First-principles data

Compound & Space group & Method & Energy of formation [eV/atom] & expt. \\
\hline
In1 O6 Pu1 Rb2 & Fm-3m, cubic & DFT (r2SCAN) & -2.15 & - \\
Na1 Sb1 & P2$_1$/c, monoclinic & r²SCAN+rVV10 & -0.44 & formation enthalpy = -62.75 kJ/mol (298.15 K, National Bureau of Standards selected value) \\
Al1 Ge2 Y2 & Immm, orthorhombic & DFT (r2SCAN) & -0.82 & - \\
Cs2 Cu1 F4 & Cmce, orthorhombic & DFT (r2SCAN) & -2.55 & - \\
Pd1 Pt2 & I4/mmm, tetragonal & DFT (r2SCAN) & -0.02 & - \\
Cl8 Co2 Cr1 Tl1 & R-3, rhombohedral & r²SCAN+U+rVV10 & -1.14 & - \\
Ba2 Hf1 Se6 Ti1 & R-3m, rhombohedral & r²SCAN+rVV10 & -1.80 & - \\
Bi1 Eu1 O8 P2 & I-4m2, tetragonal & DFT (r2SCAN) & -2.51 & - \\
Au1 Ir1 Pt1 Zn3 Zr3 & P-6, hexagonal & DFT (r2SCAN) & -0.76 & - \\
CuMg14MnO16 & P4/mmm & r²SCAN+U & -2.82 & - \\
Ca1 Cu2 Sb2 Yb1 & P-3m1, trigonal & DFT (r2SCAN) & -0.78 & - \\
Hf3 Pd12 Y1 & P4/mmm, tetragonal & DFT (r2SCAN) & -0.90 & - \\